DFT results

| formula | space group | case | theory | remark | result | experiment |
|---|---|---|---|---|---|---|
| Sb2SSeI2 | Pmn21, No. 31 | - | PBE+D3(BJ) | - | lattice parameter a 4.082 Å; b 8.547 Å; c-axis lattice parameter 10.25 Å; theoretical density 5.651 g/cm³; mean nearest-neighbor separation 2.764 Å; average distance between Se and its 3 nearest neighbours 2.743 Å | - |
| Sn3HfSe4S4 | Cm, No. 8 | SL with (m, n) = (2, 2) | optB88-vdW | - | heat of formation -0.67 eV/atom | - |
| rhombohedral perovskite AlBiO3 | - | - | RPBE | - | reciprocal of the direction-averaged inverse hole effective mass 1.545 m_e | - |
| anatase (TiO2) | - | - | PBEsol | - | Γ-point frequency of the computational cell's topmost phonon branch 621.4 1/cm | - |
| YLaH2O4 | P-1, No. 2 | SL with (m, n) = (2, 2) | PBE | - | reciprocal of the direction-averaged inverse hole effective mass 2.337 m_e | - |
| SnS2 | - | atomically thin sheet, two monolayers stacked with a 180° twist, sulfur above sulfur | LDA | - | electron affinity χ 5.60 eV | - |
| SnAuLu | P63mc, No. 186 | - | LDA | - | heat of formation -0.83 eV/atom | - |
| SnAg4Li2Ge | P4/mmm, No. 123 | SL with (m, n) = (1, 1) | PET-OMat-S (machine-learned potential) | - | compression modulus 63 GPa | - |
| Zn2PI | R3m, No. 160 | - | PBEsol | - | heat of formation -0.33 eV/atom | - |
| VWGe2Si2 | Cmmm | - | PET-OMat-S (machine-learned potential) | - | heat of formation -0.18 eV/atom | - |
| fcc Ir | Fm-3m | - | r²SCAN | - | electronic density of states near the Fermi level (within about 0.4 eV) 0.913 states/eV per atom; polarization-averaged intraband plasma energy 10.69 eV; ρ × λ (directional average) 3.747 10⁻¹⁶ Ω m² | Ir (Fm-3m): product of resistivity and mean free path 3.8 10⁻¹⁶ Ω m² (film, 295 K, by Fuchs' model, Fuchs-Sondheimer fit of resistivity against thickness) |
| half-Heusler NiTiSi | - | - | PET-OMat-S (machine-learned potential) | - | heat of formation -0.75 eV/atom | - |
| Mo3W | P4/mmm, No. 123 | - | r²SCAN | - | heat of formation 0.00 eV/atom | - |
| SnSeTe | - | atomically thin sheet, 180°-twisted bilayer, Te-on-Se stacking | LDA | doubtful | WF 5.34 eV | - |
| Zr2SSe3 | P3m1, No. 156 | - | SevenNet-l3i5+D3(BJ) (machine-learned potential) | - | stiffness matrix element C44 13.63 GPa; Γ-point frequency of the computational cell's topmost phonon branch 337.7 1/cm; VRH Poisson's ratio 0.270 | - |
| Cd2Hg2S3Se | Amm2 | 1 + 1 superlattice | PET-OMat-S (machine-learned potential) | - | G_H 16.21 GPa; E_Hill 43.79 GPa; Γ-point frequency of the computational cell's topmost phonon branch 261.4 1/cm | - |
| PtSe2 | - | atomically thin sheet, untwisted bilayer, Se over a subsurface Se site of the other layer | PBE+D3(BJ) | - | calculated E_g 0.20 eV | - |
| MoSTe | - | atomically thin sheet, 180°-twisted bilayer, S-on-Te stacking | PET-OMAD-S+D3(BJ) (machine-learned potential) | - | adhesion energy between the two layers 0.737 J m-2 | - |
| InS | - | atomically thin sheet, two monolayers stacked with a 180° twist, sulfur above sulfur | PBE+D3(BJ) | - | adhesion energy between the two layers 0.178 J m-2 | - |
| Li4TeSeO6 | P1, No. 1 | SL with (m, n) = (2, 2) | LDA | - | average distance between Se and its 3 nearest neighbours 1.735 Å | - |
| Al3Ga3P4As2 | Cm | 1 + 1 superlattice | MS2 | - | conduction-band effective mass 0.29 m_e | - |
| InAlCu2Ni2 | P3m1, No. 156 | SL with (m, n) = (2, 2) | PET-OMat-S (machine-learned potential) | - | heat of formation 0.09 eV/atom | - |
| GaInSeTe | - | atomically thin sheet, 180°-twisted bilayer, Te-on-Se stacking | HSEsol | doubtful | ionization potential (IP) 6.22 eV | - |
| InGa2P3 | P3m1 | - | PBE0@PBE | - | calculated E_g 2.52 eV | - |
| AgNaTe | P4/nmm, No. 129 | - | PBE | - | volume 26.1 Å^3/atom | - |
| Ni7Si4 | P-6m2, No. 187 | - | MACE-MPA-0 (machine-learned potential) | - | G_H 60.62 GPa; E_Hill 163.5 GPa; stiffness matrix element C11 298.3 GPa; stiffness matrix element C12 197.8 GPa; stiffness matrix element C13 89.21 GPa; stiffness matrix element C33 287.3 GPa | - |
| Zn2AuAgCo4 | P21/m, No. 11 | SL with (m, n) = (2, 2) | PET-OMat-S (machine-learned potential) | - | compression modulus 136 GPa | - |
| W2SiGe | Pmm2, No. 25 | - | PBE | - | volume 15.6 Å^3/atom | - |
| B1 ScN | - | - | SevenNet-l3i5 (machine-learned potential) | - | G_H 139.9 GPa; E_Hill 339.9 GPa; stiffness matrix element C11 373.7 GPa; stiffness matrix element C12 110.8 GPa; stiffness matrix element C44 145.9 GPa; VRH Poisson's ratio 0.214 | - |
| Sn2Ni3Sb2 | Cm, No. 8 | - | PET-OMat-S (machine-learned potential) | - | G_H 41.15 GPa; E_Hill 108.3 GPa; Γ-point frequency of the computational cell's topmost phonon branch 237.3 1/cm; VRH Poisson's ratio 0.316; aggregate compressional wave velocity V_P 4.256 km/s; speed of sound (shear waves, polycrystal) 2.208 km/s | - |
| Al5Nb | P6322, No. 182 | - | PET-MAD-S 1.6 (machine-learned potential) | - | heat of formation -0.24 eV/atom | - |
| CdZnSSe | P3m1 | - | TASK | - | calculated E_g 2.77 eV | Cd0.5Zn0.5S0.5Se0.5 (wurtzite, P63mc): band gap 2.45 eV (film, 300 K, optical transmission) |